DFT results

α-germanium monosulfide was studied in DFT (r2SCAN) (remark: doubtful: it includes the strain energy of another functional's geometry), where its formation energy equals -0.27 eV per atom. In experiments on GeS (Pnma), the formation enthalpy is -69 kJ/mol (298 K).

γ-silicon nitride (-0.75% equibiaxial strain in (001)) was studied in DFT (r2SCAN), where its volume equals 8.2 Å³ per atom. As measured, unstrained Si3N4 (P63/m) has a volume of 10.40 Å³/atom (295 K, diffraction).

Within DFT (r2SCAN), Cr2 In1 (No. 139) is found to have a calculated band gap of 0.00 eV.

Within DFT (PBEsol), Al2 As1 Ga2 Sb3 (No. 6) is found to have a density of 4.795 g/cm³, a mean distance to the nearest neighbour of 2.567 Å, a lattice constant a of 7.004 Å, a lattice constant b of 4.253 Å, a lattice constant c of 7.366 Å and a β of the conventional cell of 90.03 °.

A 2D sheet of Ge1 S2 Se2 Sn1 (uniaxial Δa/a_0 = +2.4%, with a the shortest lattice vector) was studied in HSEsol, where its calculated band gap equals 1.15 eV.

Within DFT (PBEsol), Bi2 Hf1 Sb4 Sr1 (No. 123) (3 GPa) is found to have a lattice constant a of 5.097 Å, a lattice constant c of 8.003 Å, a density of 9.353 g/cm³, a mean distance to the nearest neighbour of 3.185 Å, a shortest distance from Bi to its first shell of neighbours of 3.126 Å and a longest distance from Bi to its first shell of neighbours of 4.001 Å.

Within TPSS, strontium oxide (No. 194) (P63/mmc before relaxation) is found to have a volume of 20.6 Å³ per atom. In the lab, SrO (Fm-3m) shows a volume of 14.99 Å³/atom (diffraction).

ZrNb3O8 (Pm) (on the lattice of ZrTi3O8) was studied in DFT (PBEsol), where its density of states within about 0.4 eV of the Fermi level equals 0.342 states/eV per atom.